Simulation summary

hexagonal CdS (space group P6<sub>3</sub>/mmc), under 3 GPa pressure
functional: PBE0
calculated band gap: 2.19 eV
experiment: CdS (P63mc) at ambient pressure: band gap = 2.42 eV (bulk)

cubic Pb<sub>2</sub>TiSnO<sub>6</sub> (space group Fm-3m)
functional: MACE-MPA-0 (machine-learned potential)
E<sub>form</sub>: -1.98 eV atom⁻¹

perovskite BaZrS<sub>3</sub>, biaxially strained by -1.5% in the (010) plane
functional: PET-OMat-S (machine-learned potential)
volume per atom: 24.9 Å3/atom

cubic In<sub>2</sub>S (space group Pn-3m)
functional: DFT-PBE
lowest optical-branch frequency at the BZ center (negative for an imaginary mode): -196.7 1/cm

cubic CoAl<sub>3</sub> (space group Pm-3m), under uniaxial strain of +1.2% in the [111] direction
functional: WC
electronic density of states near the Fermi level (within about 0.2 eV): 0.375 states/eV per atom
average electron speed at the Fermi level: 5.509 10⁵ m/s

rutile SnO<sub>2</sub>
functional: hybrid DFT (HSE06)
calculated band gap: 2.34 eV
experiment: band gap = 3.6 eV (n-type)

orthorhombic Hf<sub>2</sub>ZrO<sub>6</sub> (space group Immm)
functional: DFT-PBEsol
E<sub>form</sub>: -3.49 eV atom⁻¹

orthorhombic Ga<sub>5</sub>P<sub>2</sub>As<sub>3</sub> (space group Imm2)
functional: DFT-PBEsol
calculated band gap: 0.93 eV
experiment: GaAs0.6P0.4 (alloy, F-43m): band gap = 1.91 eV (300 K)